First-principles data

With SCAN, we obtain for SrMg2InAl (I4mm, No. 107) a calculated band gap of 0.0 eV.

Calculations on CuPt-ordered GaAlAs2 (R3m) (+1.5% biaxial strain in the (0001) plane, other dimensions held) with evGW0@r²SCAN yield a calculated band gap of 1.7 eV.

Calculations on Hf3TaO (Pm-3m, No. 221) (uniaxially strained by +4.5% along [110], zero transverse strain) with HSE06 yield a calculated band gap of 0.0 eV.

With LDA, we obtain for HfSnO4 (Cmmm, No. 65) a calculated band gap of 2.3 eV.

Calculations on Rb2Sc2F4Br3Cl (I4mm, No. 107) with DD-RSH-CAM yield a calculated band gap of 7.8 eV.

Calculations on Cu2InGaSe4 (I-42m, No. 121) with WC yield a calculated band gap of 0.0 eV.

Calculations on 4H-SiC (P63mc) (-2.4% biaxial strain in the (0001) plane) with SCAN+rVV10 yield a calculated band gap of 2.4 eV. Experimentally, unstrained SiC (4H, P63mc) has a band gap of 3.2 eV (scanning tunnelling spectroscopy).

With r2SCAN, we obtain for ZrAuGa (F-43m) a calculated band gap of 0.8 eV.